{"formula": "Sc4AgMg2In", "sg": "R-3m", "xc": "PET-OMat-S (machine-learned potential)", "formation enthalpy [eV per atom]": -0.2}
{"formula": "C3Ge7Si6", "sg": "R3m, #160", "xc": "MGGAC", "mean density of states in a window of roughly ±0.4 eV centred on E_F [states/eV per atom]": 0.079}
{"formula": "Ag2LaSn2", "sg": "I4/mmm, #139", "xc": "RPA@r2SCAN", "formation enthalpy [eV per atom]": -0.4}
{"formula": "CdMg4S6Zn", "sg": "P2/m, #10", "xc": "optB86b-vdW", "calculated minimum direct band gap [eV]": 1.687}
{"formula": "Heusler AlCo2Nb", "sg": "Fm-3m, #225", "case": "under 2 GPa pressure", "lab value": "AlCo2Nb (Fm-3m) at ambient pressure: saturation moment per atom 0.338 μB (at 4.2 or 5 K)", "xc": "DFT (LDA)", "net magnetic moment μ [μB/atom]": 0.4}
{"formula": "VNi4Si5", "sg": "P3m1", "xc": "MACE-MPA-0 (machine-learned potential)", "min. optical phonon freq. at Γ (imag. as negative) [cm^-1]": 79.30}
{"formula": "tellurium dioxide", "sg": "C2/c, #15", "lab value": "TeO2 (alpha-TeO2 (paratellurite), P41212): smallest direct gap 3.79 eV (powder, diffuse reflectance spectroscopy)", "xc": "HSE06+D3(BJ)", "calculated minimum direct band gap [eV]": 4.770}
{"formula": "Al4As3In3P4", "sg": "R3m, #160", "xc": "DFT-r2SCAN", "atomic volume [Å3/atom]": 24}